{"formula": "monoclinic PbSn2Si5", "sg": "Cm, No. 8", "xc": "DFT-r2SCAN", "lowest optical phonon frequency at Γ (imaginary shown as negative) [cm-1]": 49.21}
{"formula": "orthorhombic TaLu3O7", "sg": "C2221, No. 20", "xc": "DFT-r2SCAN", "atomic volume [Å^3/atom]": 12.8}
{"formula": "trigonal Si5C", "sg": "P3m1, No. 156", "case": "-0.8% (0001) biaxial strain", "xc": "MACE-MPA-0 (machine-learned potential)", "lowest optical phonon frequency at Γ (imaginary shown as negative) [cm-1]": 95.99}
{"formula": "beta-AgMgSb", "xc": "DFT-PBEsol", "lowest optical phonon frequency at Γ (imaginary shown as negative) [cm-1]": 43.96}
{"formula": "wurtzite CdSe", "sg": "P63mc, No. 186", "case": "-1% (11-20) biaxial strain", "xc": "vdW-DF2", "atomic volume [Å^3/atom]": 32.0, "observed": "unstrained CdSe (P63mc): volume 28.05 Å³/atom (diffraction)"}
{"formula": "tetragonal CoRuZrSc", "sg": "P4mm, No. 99", "case": "-1.2% (100) biaxial strain", "xc": "DFT-PBEsol", "remark": "doubtful", "average band velocity magnitude at E_F [10⁵ m/s]": 3.544}
{"formula": "orthorhombic ordered In0.25Ga0.75P0.25Sb0.25As0.5", "sg": "Pmm2, No. 25", "xc": "HISS", "reciprocal of the direction-averaged inverse hole effective mass [mₑ]": 0.159, "E_mix (ref. InGa3PAs3 and InGa3PSb3, both Pmm2) [meV/atom]": 3.786}
{"formula": "GaAl4P2As3", "sg": "I-4m2", "xc": "rev-vdW-DF2", "reciprocal of the direction-averaged inverse hole effective mass [mₑ]": 0.247}
{"formula": "GaAlAsSb", "sg": "Pmm2", "case": "-1.5% biaxial strain in the (001) plane", "xc": "DFT-PBEsol", "remark": "without LO-TO splitting", "highest phonon wavenumber at q = 0 (without LO–TO splitting) [cm-1]": 352}
{"formula": "hexagonal SnCuSr", "sg": "P63/mmc, No. 194", "xc": "PET-OMAD-S (machine-learned potential)", "atomic volume [Å^3/atom]": 26.3}
{"formula": "tetragonal Mo2Si", "sg": "I4/mcm, No. 140", "case": "shear strain of +1.8% between the [100] and [001] directions", "xc": "PET-OMAD-S (machine-learned potential)", "ΔE vs. the undeformed cell [meV/atom]": 1.920, "τ_shear [GPa]": 2.443}
{"formula": "rhombohedral Mo3CrZrTa", "sg": "R3m, No. 160", "xc": "HISS", "lowest optical phonon frequency at Γ (imaginary shown as negative) [cm-1]": 141.6}
{"formula": "cubic WSc3O", "sg": "Pm-3m, No. 221", "xc": "DFT-r2SCAN", "formation energy from the elements [eV atom⁻¹]": -1.12}
{"formula": "rhombohedral Bi3AsS6", "sg": "R3m, No. 160", "xc": "MACE-MPA-0+D3(BJ) (machine-learned potential)", "lowest optical phonon frequency at Γ (imaginary shown as negative) [cm-1]": -26.11}
{"formula": "orthorhombic BiLi2K", "sg": "Pmmn, No. 59", "xc": "PBEsol+D3", "formation energy from the elements [eV atom⁻¹]": -0.53}
{"formula": "rhombohedral ordered AlP0.25As0.25Sb0.5", "sg": "R3m, No. 160", "xc": "AK13", "reciprocal of the direction-averaged inverse hole effective mass [mₑ]": 0.332}